- LaAg2SbTe3S (space group Pm, monoclinic), on the lattice of Na2LaSbTe3S: GW (G₀W₀@r²SCAN) theoretical minimum direct band gap 1.449 eV
- Rb2MgIBr3 (space group Immm): M05-2X theoretical minimum direct band gap 7.254 eV
- Ga7N2P5 (space group I-4m2): HSE06 theoretical minimum direct band gap 1.242 eV
- GaAl4BP6 (space group Cm), +3% uniaxial strain along [010]: MS0 theoretical minimum direct band gap 1.658 eV
- ordered BeZnTe0.5S1.5 (space group Cm, monoclinic): DD-r²SCANH theoretical minimum direct band gap 2.591 eV
- KNCO (space group R3m, rhombohedral): SCAN theoretical minimum direct band gap 5.044 eV
- AlCa2AgTe4 (space group I-42m, tetragonal): vdW-DF-cx theoretical minimum direct band gap 1.764 eV
- CsCl3 (space group R-3m, rhombohedral): HSE06 theoretical minimum direct band gap 4.232 eV
- CdAgCuGeSe2Te2 (space group P1, triclinic), +1% uniaxial strain along [010]: r²SCAN0 theoretical minimum direct band gap 1.436 eV
- HfSn2SSe5 (space group P3m1), -0.75% uniaxial strain along [1-100]: B1WC theoretical minimum direct band gap 1.810 eV
- SeO2 (selenium dioxide) (space group Cc, monoclinic): LDA theoretical minimum direct band gap 2.372 eV
- CuRb5O2Te (space group P4/mmm, tetragonal), on the lattice of Cs5CuO2Te: HSE06 theoretical minimum direct band gap 1.894 eV
- KAuCl4 (potassium tetrachloroaurate(III)) (space group C2/c, monoclinic): HSE06 theoretical minimum direct band gap 3.212 eV
- ordered BeZnS0.5Te1.5 (space group Pmm2, orthorhombic), at 2 GPa: HSE06 theoretical minimum direct band gap 2.341 eV, median optical transition energy E_med 6.238 eV
- cinnabar-type HgSe (space group P3221), +3.6% shear strain between [11-20] and [1-100]: DD-r²SCANH theoretical minimum direct band gap 1.463 eV, median optical transition energy E_med 4.214 eV; vs experiment: unstrained HgSe (F-43m): band gap 0.0 eV (zero-gap material)
- α-zinc phosphide (space group P42/nmc, tetragonal): revPBE0 theoretical minimum direct band gap 1.745 eV; vs experiment: band gap 1.5 eV (300 K, direct)
- Mg2SnO4 (space group P-3m1): HSE06 theoretical minimum direct band gap 3.645 eV
- Hg3Be3SeTe5 (space group P3m1, trigonal), +2% uniaxial strain along [0001]: MN12-SX theoretical minimum direct band gap 0.221 eV
- Mg3Cd3SSe5 (space group P3m1): HSE06 theoretical minimum direct band gap 2.066 eV
- Cd6Cs3Rb3AsP5 (space group P31m, trigonal): HSE06 theoretical minimum direct band gap 0.856 eV
- ZnSnPb2Se4 (space group Pm, monoclinic), on the lattice of Pb2SnZnS4: PBEsol theoretical minimum direct band gap 0.962 eV
- KO (potassium peroxide) (space group Cmce, orthorhombic), +0.75% uniaxial strain along [100]: HSE06 theoretical minimum direct band gap 4.103 eV, hole conductivity effective mass (directional harmonic mean) 4.023 m₀, elastic strain energy 0.135 meV atom⁻¹, tension-positive uniaxial stress 0.428 GPa
- PbSnBe2As4 (space group I-4, tetragonal), at 4 GPa: MS1 theoretical minimum direct band gap 0.518 eV
- Zn3S2Se (space group P63mc): B3PW91 theoretical minimum direct band gap 3.154 eV
- Pd2BaS4 (space group P21/m, monoclinic): evGW0@PBEsol theoretical minimum direct band gap 1.799 eV
- Co2RuW2Si4 (space group P3m1, trigonal): HSE06 theoretical minimum direct band gap 1.196 eV
- ZnAu2GeSe4 (space group Pmn21, orthorhombic): SCAN0 theoretical minimum direct band gap 2.107 eV
- ordered ZnS0.75Te0.25 (space group R3m, rhombohedral): TASK theoretical minimum direct band gap 1.601 eV
- MgSr2Cl6 (space group C2/m, monoclinic): HSE06 theoretical minimum direct band gap 5.668 eV, median optical transition energy E_med 10.80 eV
- PbSnO3 (space group P4/mbm): HSE06 theoretical minimum direct band gap 3.808 eV, median optical transition energy E_med 7.813 eV; vs experiment: PbSnO3 (Fd-3m): band gap 2.8 eV (powder, UV-vis diffuse reflectance)
- CO2 (carbon dioxide) (space group P42/mnm, tetragonal): HSE06+D3 theoretical minimum direct band gap 8.740 eV, G_Hill 2.70 GPa, Young's modulus (Voigt–Reuss–Hill average) 7.08 GPa, stiffness matrix element C11 6.37 GPa, stiffness matrix element C12 5.83 GPa, stiffness matrix element C13 5.49 GPa; vs experiment: CO2 (solid, Pa-3): Young's modulus 13.12 GPa (80 K)
- C20H13Br2P (space group P-1, triclinic): rVV10 theoretical minimum direct band gap 2.813 eV